When rhombohedral MgSnN₂ [R3m, No. 160] is calculated with DFT (LDA), the computed VBM–CBM gap is 0.00 eV. In the lab, MgSnN2 (alloy, Fm-3m) shows a band gap of 2.3 eV.